DFT results

Q: What does LDA give for MgZnTe2 [P-4m2] (+2.4% uniaxial strain along [001])?
A: The atomic volume is 30 A^3/atom.

Q: What does GGA-PBEsol give for ordered HgSe$_{0.5}$Te$_{0.5}$ [No. 122]?
A: The atomic volume is 32 A^3/atom.

Task: estimate the HSE06+D3(BJ) result for ZrP$_{2}$O$_{6}$F$_{2}$ [No. 164].
Answer: atomic volume 14 A^3/atom

Q: What does EAM (force field) give for PtCu$_{3}$ [No. 194]?
A: The atomic volume is 12 A^3/atom.

Task: estimate the r²SCAN result for V$_{4}$C$_{3}$ [No. 12].
Answer: atomic volume 10 A^3/atom

Task: estimate the r²SCAN result for CdSe [No. 36].
Answer: atomic volume 29 A^3/atom
As measured, CdSe (P63mc) has a volume of 28.05 Å³/atom (diffraction).

Q: What does optPBE-vdW give for Na$_{2}$In$_{2}$SeTe$_{3}$ [No. 5]?
A: The atomic volume is 37 A^3/atom.

Q: What does GGA-PBEsol give for YCuNiB$_{2}$C [No. 119]?
A: The atomic volume is 11 A^3/atom.

Task: estimate the r²SCAN result for InAl$_{3}$Sb$_{2}$As$_{2}$ [No. 8] (under biaxial strain of +0.8% in the (010) plane).
Answer: atomic volume 28 A^3/atom

Q: What does r²SCAN give for ScAg$_{2}$Al$_{3}$ [No. 191]?
A: The atomic volume is 18 A^3/atom.

Task: estimate the r²SCAN+D3(BJ) result for MgAgCl$_{3}$ [No. 148].
Answer: atomic volume 22 A^3/atom

Q: What does PET-OMAD-S (machine-learned potential) give for CdSn$_{3}$Se$_{4}$ [No. 221]?
A: The atomic volume is 25 A^3/atom.

Task: estimate the r²SCAN result for GaSc4N5 [I4/m].
Answer: atomic volume 11 A^3/atom

Task: estimate the r²SCAN result for HgSb$_{2}$Se$_{2}$Cl$_{2}$ [No. 12] (under biaxial strain of +1.6% in the (001) plane).
Answer: atomic volume 30 A^3/atom

Task: estimate the PET-OMat-S (machine-learned potential) result for Rh3In [Pm-3m].
Answer: atomic volume 15 A^3/atom

Q: What does GGA-PBEsol give for K2PtO2 [Cmc21]?
A: The atomic volume is 17 A^3/atom.

Task: estimate the LDA result for ordered Ge$_{0.2}$Si$_{0.8}$ [No. 12].
Answer: atomic volume 20 A^3/atom

Q: What does PET-OMat-S (machine-learned potential) give for HgMoO4 [C2/c] (+0.8% uniaxial strain along [100])?
A: The atomic volume is 15 A^3/atom.
Experimentally, unstrained HgMoO4 (C2/c) has a volume of 13.58 Å³/atom (diffraction).

Task: estimate the GGA-PBEsol result for NaPt$_{2}$S$_{3}$ [No. 166].
Answer: atomic volume 20 A^3/atom

Task: estimate the MS-PBEl result for Ag$_{2}$ZnHfTe$_{4}$ [No. 121].
Answer: atomic volume 32 A^3/atom

Q: What does r²SCAN-L give for GaAl3As3Sb [R3m]?
A: The atomic volume is 24 A^3/atom.

Q: What does GGA-PBEsol give for LiScPtSi [F-43m] (+1% biaxial strain in the (001) plane)?
A: The atomic volume is 15 A^3/atom.

Q: What does r²SCAN give for CaMgSn$_{2}$O$_{6}$ [No. 44]?
A: The atomic volume is 12 A^3/atom.

Task: estimate the rev-vdW-DF2 result for AlTe [No. 12].
Answer: atomic volume 32 A^3/atom